[r2SCAN] rhombohedral Gd2Fe17 in R-3m: formation enthalpy = 0.0 eV atom⁻¹; vs experiment: formation enthalpy -43.7 kJ/mol (298 K, solution calorimetry in molten Al)
[r2SCAN+rVV10] SrCrHO2 in P4_2/mmc, No. 131: average volume per atom = 11 A^3/atom
[HSE06 under pressure (with r2SCAN's cells and pressures)] Cs2NaTlF6 in Fm-3m, No. 225: HSE06 band gap volume deformation potential = -2.32 eV, HSE06 volume deformation potential of the minimum direct band gap = -2.32 eV
[PBE] MgAg2Sn in Pmmn, No. 59: formation enthalpy = -0.1 eV atom⁻¹
[r2SCAN] CoGa2Te4 in I-4, No. 82: average volume per atom = 30 A^3/atom
[r2SCAN] YCo3OsB4 in Pc, No. 7: average volume per atom = 11 A^3/atom
[r2SCAN+D4] VOF3 in P42nm: net magnetization = 0.0 Bohr magnetons per atom
[r2SCAN] IrBeAl in Fdd2, No. 43: average volume per atom = 12 A^3/atom